Computed values

With DFT (r2SCAN), we obtain for orthorhombic ZnGeN2 [Pna2_1, orthorhombic] (uniaxial [100] strain of +1%) a static dielectric constant of 10.
Calculations on Sn [Cmcm, orthorhombic] with DFT (r2SCAN) yield a volume of 38 Å³ per atom. In experiments on Sn (I41/amd), the volume is 27.05 Å³/atom (diffraction).
With SevenNet-0 (machine-learned potential), we obtain for MgCd3In2Bi2 [Fmmm, orthorhombic] (remark: doubtful: it relaxed to a cell whose proportions differ from the given one's by over 8%) a volume of 27 Å³ per atom.
Calculations on NbIr2Cu [P4/mmm] with DFT (r2SCAN) yield a lowest optical phonon at the zone centre (negative if imaginary) of 82.06 cm⁻¹.
Calculations on Ba2In2O5 [I-42m, tetragonal] with PBEsol+D3 yield a volume of 17 Å³ per atom. Experiment gives Ba2In2O5 (Ima2) a volume of 16.97 Å³/atom (diffraction).
Calculations on AlVPd2 [P4/mmm, tetragonal] with DFT (r2SCAN) yield a formation energy of -0.5 eV per atom.
With hybrid DFT (HSE06), we obtain for Na2AcYS4 [P2/m] (at 3 GPa) a calculated smallest direct gap of 3.316 eV.
Calculations on Sc3Ir2Tl [P4/mmm, tetragonal] with hybrid DFT (HSE06) yield a volume of 19 Å³ per atom.
Calculations on BaLaS2F [P4/nmm, tetragonal] (biaxially strained by +1% in the (100) plane) with hybrid DFT (HSE06) (remark: without LO-TO splitting) yield a highest zone-center phonon frequency of 371 cm⁻¹.
Calculations on CaZnAl6 [P4/mmm, tetragonal] with hybrid DFT (HSE06) yield a volume of 20 Å³ per atom.
Calculations on Ca2Pt5AuAl4 [Cmmm, orthorhombic] (ε = +1.5% along [001], all other strain components zero) with HSE12 (remark: doubtful) yield a density of states within about 0.4 eV of the Fermi level of 0.241 states/eV per atom and an energy relative to the unstrained cell of 3.581 meV/atom.
With DFT (PBEsol), we obtain for Fe9Ge [C2/m, monoclinic] (P = 20 GPa) a density of states within about 0.2 eV of the Fermi level of 0.921 states/eV per atom, a spin polarisation near the Fermi level of 13.30 % and a largest spin moment on one atom of 2.177 μB.
With DFT (PBEsol), we obtain for TaNb2Pd3 [P4/mmm, tetragonal] (remark: without LO-TO splitting) a highest zone-center phonon frequency of 210 cm⁻¹.
Calculations on YRu2SiP [I4mm, tetragonal] (cell parameters taken from YFe2SiP) with DFT (LDA) yield a density of states within about 0.2 eV of the Fermi level of 0.412 states/eV per atom.
With DFT (LDA), we obtain for CaSiF6 [Fm-3m, cubic] (remark: without LO-TO splitting) a highest zone-center phonon frequency of 739 cm⁻¹.
Calculations on Cu3Au-type VIr3 (uniaxial [001] strain of +3%) with rSCAN yield a density of states within about 0.2 eV of the Fermi level of 0.504 states/eV per atom and a mean Fermi velocity of 5.051 10⁵ m/s.